Measurements on Cd4HgTe5 (alloy, F-43m) find a band gap of 1.05 eV (300 K, optical transmission). Calculations on Cd4HgTe5 (I-4) with DFT-r2SCAN yield a calculated smallest direct gap of 0.812 eV. With HSEsol, we obtain for Al₂InP₂As (I-4m2, No. 119) (uniaxial strain ∥ [110]: -3.6%) a calculated smallest direct gap of 2.344 eV. With DFT-r2SCAN, we obtain for Cu2InAlOSe3 (P1) a calculated smallest direct gap of 0.185 eV. Calculations on AlInPSb (R3m, No. 160) (-1.2% equibiaxial strain in (0001)) with MN12-SX (remark: doubtful) yield a calculated smallest direct gap of 0.219 eV. Calculations on Pb₂BeMgAs₄ (I-4, No. 82) with DFT-r2SCAN (remark: doubtful: the gap is so narrow that the bands may be crossed or inverted) yield a calculated smallest direct gap of 0.060 eV. Measurements on unstrained PbHfO3 (perovskite, Pbam) find a band gap of 3.4 eV (optical measurement). With WC, we obtain for lead hafnate (PbHfO₃) (R3m, No. 160) (-2.25% (0001) biaxial strain, out-of-plane dimension fixed) a calculated smallest direct gap of 2.896 eV. Calculations on ZnCd₂MgS₄ (R3m, No. 160) with DFT-HSE06 yield a calculated smallest direct gap of 2.540 eV. Experimentally, unstrained ZnTe (F-43m) has a band gap of 2.39 eV (2 K). With GLLB-SC, we obtain for zinc telluride (ZnTe) (P6₄22, No. 181) (+2.4% equibiaxial strain in (11-20)) a calculated smallest direct gap of 0.713 eV. Calculations on BiMgCaBr (R-3m, No. 166) (at the lattice parameters of CaMgBiI) with HSE06+D3 yield a calculated smallest direct gap of 1.975 eV. Calculations on LiYSSe (Cmm2, No. 35) with GW (G₀W₀@PBEsol) yield a calculated smallest direct gap of 3.176 eV. Calculations on SnSi₂Ge₃ (Cm, No. 8) (-1% equibiaxial strain in (001)) with DFT (LDA) yield a calculated smallest direct gap of 0.597 eV. With LAK, we obtain for Al₂PSb (R3m, No. 160) a calculated smallest direct gap of 0.985 eV. With mBEEF, we obtain for MgBa₂S₃ (P-3m1, No. 164) a calculated smallest direct gap of 3.216 eV. In the lab, unstrained YNbO4 (monoclinic fergusonite, C2/c) shows a band gap of 4.55 eV (powder, UV-vis diffuse reflectance). With DD-RSH-CAM+SOC, we obtain for tetragonal YNbO4 (I41/a) (+1.5% uniaxial strain along [001], other dimensions held) a calculated smallest direct gap of 6.994 eV. With DFT-HSE06, we obtain for CdLi₂SiSe₄ (I-4, No. 82) (uniaxial strain ∥ [100]: -1.6%) a calculated smallest direct gap of 3.455 eV, a ΔE vs. the undeformed cell of 0.593 meV/atom and a uniaxial stress σ (positive in tension) of -0.481 GPa. Calculations on aluminum niobate (AlNbO₄) (Cmmm, No. 65) (-1% equibiaxial strain in (100)) with DFT-HSE06 yield a calculated smallest direct gap of 2.995 eV, a ΔE vs. the undeformed cell of 4.380 meV/atom and an average in-plane stress (tensile positive) of -6.639 GPa.